First-principles data

* Ca7Sb8O27 in #160: HSE06 hybrid DFT volume 13 Å3/atom
* silver tungstate in #227: GGA-PBEsol volume 14 Å3/atom
* CaCu3Pt4O12 in #204: r2SCAN meta-GGA volume 11 Å3/atom; vs measured: volume 10.50 Å³/atom (diffraction)
* CuHg2Be2GaTe6 in #4: r2SCAN+rVV10 volume 28 Å3/atom